Task: estimate the GGA-PBEsol result for the (001) surface plane of orthorhombic Ba$_2$PbF$_6$ (space group Immm) (12.8 Å film).
Answer: electron affinity χ 0.61 eV

Task: estimate the optPBE-vdW result for Sc5GeTe4 (space group I4/m) (remark: doubtful: it includes the strain energy of another functional's geometry).
Answer: E$_f$ -1.13 eV per atom

Q: What does HSE give for orthorhombic CsAlCl$_4$ (space group Pnma)?
A: The average volume per atom is 34.6 Å^3/atom.
As measured, it has a volume of 32.35 Å³/atom (diffraction).

Task: estimate the HSEsol result for trigonal HgGeTe (space group P3m1).
Answer: electronic density of states near the Fermi level (within about 0.4 eV) 0.210 states/eV per atom

Task: estimate the r²SCAN result for a neutral gold vacancy (V$_{Au}$) in tetragonal AuCu$_2$InS$_4$ (space group I$\bar{4}$2m) (32-atom cell) (remark: doubtful: the average over energy may be far from the value at the Fermi level itself, and can even change the other way).
Answer: electronic density of states near the Fermi level (within about 0.4 eV) 0.632 states/eV per atom

Task: estimate the r²SCAN result for the (11$\bar{2}$0) surface plane of hexagonal KLiS (space group P6$_3$/mmc) (8.3 Å film).
Answer: calculated min. direct gap 2.942 eV

Task: estimate the r²SCAN result for monoclinic Pd$_8$SnSb$_2$ (space group C2/m).
Answer: average volume per atom 16.8 Å^3/atom

Task: estimate the r²SCAN result for the (010) surface plane of monoclinic Mg$_3$SSe$_2$ (space group Cc) (6.2 Å film).
Answer: E$_{surf}$ 0.62 J/m²

Q: What does GGA-PBEsol give for monoclinic Ga$_4$Al$_2$AsSb$_5$ (space group Cm)?
A: The average volume per atom is 27.8 Å^3/atom.

Task: estimate the EV93 result for the (110) surface plane of tetragonal V$_5$Cr$_4$Zn (space group P4/mmm) (8.2 Å film).
Answer: electronic density of states near the Fermi level (within about 0.2 eV) 1.013 states/eV per atom

Task: estimate the vdW-DF2 result for the (110) surface plane of tetragonal IrCoGe$_2$ (space group P4/mmm) (6.2 Å film).
Answer: magnetic moment per atom 0.14 μB per atom

Q: What does WC give for the (11$\bar{2}$0) surface plane of hexagonal Zr$_4$InGeN$_2$ (space group P$\bar{6}$m2) (8.1 Å film)?
A: The vacuum work function is 2.85 eV.

Task: estimate the rev-vdW-DF2 result for substitutional gallium on the niobium site (Ga$_{Nb}$) in AlB2-type NbB$_2$ (12.5% Ga).
Answer: electronic density of states near the Fermi level (within about 0.4 eV) 0.386 states/eV per atom

Q: What does vdW-DF-cx give for IrRuRh4Ni2Al8 (space group Imm2, orthorhombic)?
A: The electronic density of states near the Fermi level (within about 0.4 eV) is 0.377 states/eV per atom.

Task: estimate the r²SCAN result for Cd3ZnSe2Te2 (space group R3m).
Answer: unit-cell edge length a 4.407 Å and lattice parameter c 43.26 Å

Task: estimate the r²SCAN result for monoclinic ordered Cs$_2$Te$_{2.5}$Se$_{0.5}$ (space group Cm).
Answer: calculated band gap 0.74 eV

Task: estimate the r²SCAN result for monoclinic LaAgGeTe$_3$ (space group P2$_1$/m).
Answer: unit-cell edge length a 8.844 Å, b 4.330 Å and lattice parameter c 9.685 Å

Q: What does HSE give for substitutional lead on the arsenic site (Pb$_{As}$) (next to 6 Hf) in trigonal ordered Hf$_{1.5}$Zr$_{0.5}$BiAs (space group P3m1) (1 in 8)?
A: The electronic density of states near the Fermi level (within about 0.4 eV) is 0.285 states/eV per atom.

Q: What does r²SCAN give for orthorhombic TiV$_3$O$_8$ (space group C222)?
A: The mean bond length at the V site for 6-fold coordination is 1.918 Å.

Task: estimate the r2SCAN+rVV10 result for a neutral silicon vacancy (V$_{Si}$) (site 1 of 8) in monoclinic Zr$_3$Ti$_4$NiSi$_8$ (space group Pm) (32-atom cell, from the pure elements).
Answer: E$_f$ 3.03 eV

Q: What does GGA-PBEsol give for monoclinic ordered RbKAgAs$_{0.75}$P$_{0.25}$ (space group Cm) (remark: doubtful)?
A: The hole effective mass m$_h$* harmonically averaged over directions is 2.600 mₑ.

Q: What does mTASK give for a neutral sulfur vacancy (V$_{S}$) (site 1 of 3) in monoclinic ordered LiSn$_{0.5}$Ge$_{0.5}$S$_2$ (space group Cm) (32-atom cell)?
A: The calculated maximum gap around the Fermi energy is 2.761 eV and the calculated electronic gap between occupied and empty levels is 2.761 eV.

Task: estimate the r²SCAN result for CuPS3 (space group P42/mnm).
Answer: unit-cell edge length a 5.318 Å and lattice parameter c 14.91 Å
Experimentally, it has a = 5.256, c = 15.066 Å (X-ray diffraction).

Task: estimate the SOGGA result for tetragonal PbCd$_3$Se$_4$ (space group I$\bar{4}$2m).
Answer: bulk modulus B$_0$ 48 GPa